formula; symmetry; functional; remark; mean atomic volume [Å³/atom]; experiment
CaCuO2; P4/mmm; r²SCAN; -; 11.6; -
strontium manganese tungsten oxide (Sr2MnWO6); #14; CHGNet 0.3.0 (machine-learned potential); not the ground state; 13.5; volume 12.92 Å³/atom (diffraction)
potassium ytterbium sulfide (KYbS2); #194; r²SCAN; -; 24.8; KYbS2 (R-3m): volume 24.70 Å³/atom (301 K, diffraction)
Ti3Co4Pt intermetallic; #166; r²SCAN; -; 12.6; -